Simulation summary

formula; space group; system; functional; remark; result; observed
MgFeP; P4/nmm; -; r2SCAN; -; "calculated density 4.19 g cm⁻³; E_compound − E_competing phases 46 meV per atom; atomization energy per atom 3.79 eV/atom; total DOS at the Fermi energy 0.03 per eV per atom"; -
Pt7Sb (platinum antimonide); No. 225; -; r2SCAN; -; "modulus of elasticity in shear 33 GPa; Young modulus 94 GPa"; -
Y4CdIn3 intermetallic; No. 123; -; r2SCAN; -; formation energy from the elements -0.57 eV/atom; -
TiMnSn4 intermetallic; No. 180; -; r2SCAN; -; "calculated density 7.33 g cm⁻³; E_compound − E_competing phases 36 meV per atom; atomization energy per atom 3.60 eV/atom; total DOS at the Fermi energy 0.43 per eV per atom"; -
Mg2Ga2SeS4; No. 164; -; first-order quasi-harmonic phonons in HSE06+D3 (with r²SCAN's k-mesh correction); -; "vibrationally corrected HSE06 volume V at T = 300 K 20.09 Å^3/atom; absolute ratio of negative- to positive-Grüneisen mode contributions to thermal expansion at 300 K (HSE06) 1 %"; -
ErZnAl; P63/mmc; -; r2SCAN; -; "width of the energy window where the principal components of Re ε differ in sign 0.00 eV; CIELAB chroma C*ab 12; L* 72.1; colour coordinate a* 8; colour coordinate b* 10; smallest principal value of ħω_p 4.46 eV"; -
La(CN2)F; No. 63; -; rev-vdW-DF2; -; magnetic moment 0.00 μB per atom; -
SnSiTe3; No. 14; temperature: 300; r²SCAN+rVV10; -; lattice contribution to the c-axis thermal conductivity at 300 K from Boltzmann transport theory at the r2SCAN level 0.63 W m-1 K-1; -
Sb2Te2S; No. 166; -; HSE06; -; "computed direct band gap 0.50 eV; computed band gap with SOC 0.20 eV"; -
La2C3 (lanthanum carbide); No. 220; -; r2SCAN; -; formation energy from the elements -0.30 eV/atom; -
B4 ZnO; -; temperature: 300; Boltzmann equation in PET-MAD, on a structure that the potential relaxed and DFT didn't; -; "orientationally averaged κph at T = 300 K from the BTE with MLIP force constants 54.13 W m-1 K-1; lattice thermal conductivity along the most conductive direction at 300 K from the Boltzmann transport equation with a machine-learned potential 60.39 W m-1 K-1; LTC in the most thermally resistive direction at 300 K from the phonon Boltzmann equation with MLIP force constants 51.00 W m-1 K-1; ratio of κL along the most conductive direction to that along the least conductive at 300 K (Boltzmann transport, ML interatomic potential) 1.18; isotopically pure mean κL at 300 K (MLIP, BTE) 60.74 W m-1 K-1; mean ratio of phonon linewidth to phonon frequency at 300 K from the Boltzmann equation with MLIP force constants 0.69 %"; thermal conductivity 0.54 W/(cm K) (wurtzite, approximate value)
K2TeSe3; No. 14; -; Boltzmann equation in r²SCAN+rVV10; -; "wave-like tunneling fraction of the lattice thermal conductivity at 300 K from the Boltzmann transport equation with r2SCAN 24.99 %; r2SCAN Boltzmann-transport lattice thermal conductivity anisotropy (highest/lowest direction) at 300 K 2.29; minimum principal component of κph(300 K) from the BTE at the r²SCAN level 0.36 W m-1 K-1; average phonon broadening relative to mode frequency at 300 K from the BTE with the r2SCAN functional 4.54 %; average κL at 300 K (BTE, r2SCAN) 0.58 W m-1 K-1"; -
Rb4NaNb5O15; Pm; (10-5) surface; r2SCAN; may be polar; surface energy γ 0.71 J m⁻²; -
MnCrF5; C2/c; -; r²SCAN+U; -; atomic volume 12.8 Å^3/atom; volume 13.26 Å³/atom (diffraction)
Cu2HgSiTe3Se; No. 8; -; r2SCAN; -; high-frequency dielectric constant ε∞ (r2SCAN) 13.45; -
Ag2HgGeTe2Se2; No. 5; -; HSE06; -; computed bandgap 0.58 eV; -
Ga2TeSe2; I41md; -; r²SCAN+rVV10; -; "aa component of the lattice thermal conductivity tensor at 300 K (BTE with r2SCAN force constants) 3.14 W m-1 K-1; lattice thermal conductivity along the b axis at 300 K (BTE, r2SCAN) 3.14 W m-1 K-1; lattice contribution to the c-axis thermal conductivity at 300 K from Boltzmann transport theory at the r2SCAN level 3.01 W m-1 K-1; r2SCAN BTE mean free path Λ50 at 50% thermal conductivity accumulation at 300 K 97.9 nm; average LTC at 300 K excluding isotope scattering, from r2SCAN Boltzmann transport calculations 3.15 W m-1 K-1; τ_4ph⁻¹/τ_tot⁻¹ for heat-carrying modes (r2SCAN-BTE, T = 300 K) 14.0 %"; -
Ca3Ga3Al intermetallic; No. 12; -; r2SCAN; -; "calculated density 3.49 g cm⁻³; E_compound − E_competing phases 4 meV per atom; atomization energy per atom 3.14 eV/atom; total DOS at the Fermi energy 0.50 per eV per atom"; -
γ-GaSe; No. 160; -; HSE06+D3; -; "high-frequency dielectric constant 6.93; lowest Γ-point optical vibrational wavenumber 59 1/cm; ω_max(Γ) with LO–TO splitting 318 1/cm"; GaSe (phase not stated): electronic permittivity 7.443 (high frequency)
CdIn2GeN4; I-42m; -; r²SCAN+rVV10; -; "modulus of elasticity in shear 62 GPa; Young modulus 165 GPa"; -
černýite (Cu2CdSnS4); -; -; r²SCAN, harmonic; -; "r²SCAN maximum phonon frequency ω_max 356 1/cm; minimum r2SCAN phonon frequency at cell-doubling zone-boundary points (negative if imaginary) 46 1/cm; ω_upper/ω_lower of the lowest phonon gap (r2SCAN, 1 if none) 1.53; one-dimensional root-mean-square displacement of tin at 0 K from r2SCAN 0.0384 Å; centroid of the Sn-projected phonon DOS calculated with r2SCAN 141 1/cm; Sn-sublattice mean force constant at the r2SCAN level 206 N/m"; -
trirutile MgSb2O6; -; -; r2SCAN; -; magnetic moment 0.00 μB per atom; -
HfVO4 (hafnium vanadium oxide); No. 12; -; r²SCAN+DMFT at 600 K with no U on the anions; -; "threshold energy hν for an absorption coefficient of 5 per μm (insulator, DMFT) 3.8 eV; DMFT solar absorptance of an insulating film 200 nm thick 27 %; absorption coefficient at a wavelength of 633 nm from dynamical mean-field theory 1.1 per μm; R(633 nm) from DMFT 13 %"; -
Gd3ScO6 (gadolinium scandium oxide); No. 206; -; r2SCAN; -; bulk modulus 146 GPa; -
Cd2SbAs2I; No. 15; -; HSE06; -; computed direct band gap 1.94 eV; -
Cd4ZnS5 (cadmium zinc sulfide); No. 36; (010) facet; r2SCAN; -; surface energy γ 0.43 J m⁻²; -
YZnAlGe2 (yttrium zinc aluminum germanide); No. 156; (10-12) facet; r2SCAN; -; surface energy γ 0.95 J m⁻²; -
TaNb2C2 (tantalum niobium carbide); No. 166; -; r2SCAN; -; "calculated density 10.07 g cm⁻³; E_compound − E_competing phases 31 meV per atom; atomization energy per atom 7.86 eV/atom; total DOS at the Fermi energy 0.32 per eV per atom"; -
W6Fe6C (tungsten iron carbide); No. 227; -; r2SCAN; -; "total solar absorptance of a smooth, flat surface 37 %; luminous transmittance in daylight (200 nm film) 0.00 %; Q_LSP (−ε′/ε″) at 555 nm 0.03; reflectance at 555 nm 58 %; ΔR between polarizations at 555 nm 0 points"; -
ScAsO3; R3m; (11-20) surface; r2SCAN; -; surface energy γ 1.05 J m⁻²; -
Sc3SiTe2; P-3m1; -; r2SCAN; -; formation energy from the elements -1.16 eV/atom; -
Li2MgBr4 (lithium magnesium bromide); No. 65; -; r²SCAN+rVV10; -; "calculated density 3.69 g cm⁻³; E_compound − E_competing phases -1 meV per atom; atomization energy per atom 3.30 eV/atom"; -